We ran LDA on vacancy-ordered double perovskite rubidium hexachlorostannate (Fm-3m, no. 225) and found that its cell volume per atom is 25.9 Å^3/atom. Experiment gives it a volume of 28.94 Å³/atom (diffraction).
When orthorhombic KNa2ZnH5 (Immm, no. 71) is calculated with PBEsol, the calculated Eg is 0.68 eV.
We ran r²SCAN on tetragonal TiSnO4 (I-4m2, no. 119) (+1.5% equibiaxial strain in (001)) and found that its cell volume per atom is 12.8 Å^3/atom.
When monoclinic BePb2Sn3Te6 (C2/m, no. 12) is calculated with PBEsol, the cell volume per atom is 30.0 Å^3/atom.
We ran HSE06 on trigonal MgLaCo2P2 (P-3m1, no. 164) (remark: without LO-TO splitting) and found that its ω_max(Γ) is 410 1/cm.
We ran PBEsol on Tl2ZrF6 (P-3m1) (+2% biaxial strain in the (0001) plane) and found that its lowest Γ-point phonon frequency excluding acoustic modes (imaginary reported as negative) is -36.64 1/cm, its relative permittivity εr (electronic contribution, averaged over directions) is 3.024, its n∞ (orientational average) is 1.739 and its extraordinary minus ordinary refractive index is -0.041.
When LaSc2Ni (P4/mmm) is calculated with PBEsol, the K0 is 59 GPa.
When Ca2Al2Se5 (P-3m1) is calculated with rVV10 (remark: without LO-TO splitting), the ω_max(Γ) is 444 1/cm.
We ran HSE06 on trigonal RaP2O6 (P-31m, no. 162) and found that its calculated minimum direct energy gap is 6.361 eV.
We ran rVV10 on B2 rhodium aluminide and found that its near-Fermi-level density of states (DOS, window half-width ≈ 0.2 eV) is 0.324 states/eV per atom and its mean carrier speed at the Fermi energy is 4.624 10⁵ m/s.
When hexagonal Sc2S (P6_3/mmc, no. 194) (using the Sc2Se cell parameters) is calculated with PBEsol, the near-Fermi-level density of states (DOS, window half-width ≈ 0.2 eV) is 1.687 states/eV per atom, the ħω_p (directional average) is 2.841 eV, the ωp (basal plane) is 2.547 eV, the Drude plasma frequency for light polarized along c is 3.354 eV, the ⟨ρλ⟩ (orientational average) is 12.08 10⁻¹⁶ Ω m² and the ρλ perpendicular to the c-axis is 13.96 10⁻¹⁶ Ω m².
We ran PET-OMat-S (machine-learned potential) on trigonal Mg2Cd3HgTe6 (P3m1, no. 156) and found that its lowest Γ-point phonon frequency excluding acoustic modes (imaginary reported as negative) is 16.19 1/cm, its directionally averaged lattice thermal conductivity κL at 300 K is 2.363 W/m-K, its lattice contribution to the thermal conductivity normal to the c axis at 300 K is 2.604 W/m-K, its phonon thermal conductivity along the c-axis at 300 K is 1.881 W/m-K and its directionally averaged lattice thermal conductivity at 300 K without isotope scattering is 2.396 W/m-K.
When hexagonal Au2B (P6_3/mmc, no. 194) is calculated with optPBE-vdW, the near-Fermi-level density of states (DOS, window half-width ≈ 0.2 eV) is 0.351 states/eV per atom.
When monoclinic CuAu2 (C2/m, no. 12) is calculated with r²SCAN, the lowest Γ-point phonon frequency excluding acoustic modes (imaginary reported as negative) is 49.85 1/cm.
We ran HSE06 on orthorhombic CdPbSTe (Pmm2, no. 25) (remark: doubtful) and found that its hole effective mass mh* harmonically averaged over directions is 0.161 m0.
We ran r²SCAN on orthorhombic In2Al2GaP4As (Imm2, no. 44) and found that its calculated Eg is 1.67 eV.
We ran PBEsol on monoclinic MgZn2CdTe4 (Pm, no. 6) and found that its cell volume per atom is 30.7 Å^3/atom.
When cubic Ca3MgN (Pm-3m, no. 221) is calculated with PET-MAD-S 1.6 (machine-learned potential), the formation energy is -0.49 eV/atom.
We ran RPA@r2SCAN on NaInS2 (P-3m1) and found that its formation energy is -1.17 eV/atom.
We ran OFR2 on orthorhombic ordered Ba0.5Sr0.25Ca0.25 (Cmmm, no. 65) and found that its near-Fermi-level density of states (DOS, window half-width ≈ 0.2 eV) is 1.313 states/eV per atom.
When tetragonal In3Ga2Al2N7 (I-4m2, no. 119) is calculated with HSE06 (remark: without LO-TO splitting), the ω_max(Γ) is 758 1/cm.
We ran HSE06 on cubic MgZrPd2 (Fm-3m, no. 225) and found that its near-Fermi-level density of states (DOS, window half-width ≈ 0.2 eV) is 0.487 states/eV per atom and its mean carrier speed at the Fermi energy is 6.771 10⁵ m/s.
When tetragonal SnAgSb (P4/nmm, no. 129) is calculated with HSE06, the near-Fermi-level density of states (DOS, window half-width ≈ 0.2 eV) is 0.273 states/eV per atom.
We ran PET-OMAD-S (machine-learned potential) on rhombohedral MgCdSTe (R3m, no. 160) and found that its cell volume per atom is 28.3 Å^3/atom.